DFT results

- beta-tellurium(VI) oxide, -1.6% equibiaxial strain in (10-10): DFT-LDA strain-induced change in total energy 5.658 meV per atom, mean biaxial stress (tension positive) -4.630 GPa
- HfZrMoCu [F-43m]: HSE06 hybrid DFT calculated bandgap 0.00 eV
- SrZnO2 (strontium zincate) [R-3m, #166], at a pressure of 3 GPa: HSE06 hybrid DFT V/N 18.0 Å³ per atom; vs lab value: SrZnO2 (Pnma) at ambient pressure: volume 13.90 Å³/atom (diffraction)
- HgPbCl6 [R-3, #148]: DFT (PBEsol) minimum optical phonon frequency ω_min at the Γ point (imaginary modes negative) 39.24 1/cm
- Zr3VC2N2 [P-6m2, #187]: r2SCAN-L average DOS within approximately ±0.2 eV of the Fermi level 0.394 states/eV per atom
- MgCd2WN4 [I-42m, #121]: r2SCAN meta-GGA (remark: doubtful: two programs disagree under PBEsol) direction-averaged hole mass mh (harmonic mean) 2.409 m_e
- Sc2RuFe [P4/mmm, #123]: PET-OMat-S (machine-learned potential) V/N 16.2 Å³ per atom
- Sb3Se2 [R-3m, #166]: GAM calculated bandgap 0.00 eV
- BaPdGe3 [I4mm, #107], under uniaxial strain of -3% in the [110] direction, other dimensions fixed: MS0 average DOS within approximately ±0.2 eV of the Fermi level 0.355 states/eV per atom, strain-induced change in total energy 7.538 meV per atom, applied uniaxial stress (σ > 0 for tension) -4.229 GPa
- Bi2WO6 (bismuth tungsten oxide) [Aea2, #41], at a pressure of 6 GPa: PET-OMat-S (machine-learned potential) V/N 13.4 Å³ per atom; vs lab value: Bi2WO6 (Pca21) at ambient pressure: volume 13.55 Å³/atom (diffraction)
- Lu2GaTe [R-3m]: optB88-vdW V/N 25.9 Å³ per atom
- Mg5Y [P2/m, #10]: MACE-MPA-0 (machine-learned potential) V/N 24.6 Å³ per atom
- Zr4AlSiN2 [P-6m2, #187]: PET-MAD-S 1.6 (machine-learned potential) minimum optical phonon frequency ω_min at the Γ point (imaginary modes negative) 83.49 1/cm
- YAu5As [P4/mmm, #123]: HISS average DOS within approximately ±0.2 eV of the Fermi level 0.341 states/eV per atom
- TiRhCu2 [I4/mmm]: r2SCAN meta-GGA heat of formation -0.42 eV per atom
- In2Ga3AsBi4 [R3m, #160], keeping the In2Al3AsBi4 lattice: DFT-LDA calculated bandgap 0.00 eV